Computed values

Calculations on BaFCl (F4̄3m) with PET-OMAD-S (machine-learned potential) yield a volume of 26.5 Å³ per atom. Experimentally, BaFCl (P4/nmm) has a volume of 23.25 Å³/atom (diffraction).
With DFT (PBEsol), we obtain for Ga₄Al₄P₃As₅ (Pm) (-0.8% strain applied along the [010] axis) a volume of 21.7 Å³ per atom.